Computed values

* GaInN3Sc [C2/m, #12]: DFT (PBEsol) (remark: doubtful: it includes the strain energy of another functional's geometry) enthalpy of formation -0.67 eV atom⁻¹
* O5TaV [Pm, #6]: DFT (PBE) enthalpy of formation -2.49 eV atom⁻¹
* CdAg [P-6m2]: PET-OMat-S (machine-learned potential) enthalpy of formation -0.06 eV atom⁻¹; vs experiment: CdAg (Pm-3m): formation enthalpy = -10.9 kJ/mol (298 K)
* PdPtSTe [R3m, #160]: DFT (LDA) (remark: doubtful: it includes the strain energy of another functional's geometry) enthalpy of formation -0.18 eV atom⁻¹
* MoNi [P2/m, #10]: SevenNet-l3i5 (machine-learned potential) enthalpy of formation 0.02 eV atom⁻¹
* TiZr3O8 [Pmm2]: DFT (PBE) enthalpy of formation -3.24 eV atom⁻¹
* AlAs3GaIn [Cm, #8]: PW91 (remark: doubtful: it includes the strain energy of another functional's geometry) enthalpy of formation -0.36 eV atom⁻¹
* O6Pb2SnTi [Pmm2, #25]: DFT (PBE) (remark: doubtful: it includes the strain energy of another functional's geometry) enthalpy of formation -1.76 eV atom⁻¹
* cubic PbTiO3 [Pm-3m]: SCAN enthalpy of formation -2.59 eV atom⁻¹; vs experiment: PbTiO3 (P4mm): formation enthalpy = -1191 kJ/mol (single crystal, 298 K, Knudsen effusion mass spectrometry with DSC heat capacities)
* Ge5SnN8 [Pm]: PET-OMat-S (machine-learned potential) enthalpy of formation -0.01 eV atom⁻¹
* AuBiTe2 [P3m1, #156]: PET-OMat-S (machine-learned potential) enthalpy of formation -0.01 eV atom⁻¹
* AlGa3In2N6 [Cm, #8]: MACE-MPA-0 (machine-learned potential) enthalpy of formation -0.42 eV atom⁻¹
* GeMg6Se8Zn [C2/m, #12]: DFT (LDA) enthalpy of formation -0.97 eV atom⁻¹
* Cd2S2SeZn [P3m1, #156]: DFT (PBE) enthalpy of formation -0.66 eV atom⁻¹
* ordered Nb0.5Ta0.5N [P-3m1, #164]: DFT (r2SCAN) enthalpy of formation -1.11 eV atom⁻¹
* Zn3SSe2 [I-4m2]: MACE-MPA-0 (machine-learned potential) enthalpy of formation -0.75 eV atom⁻¹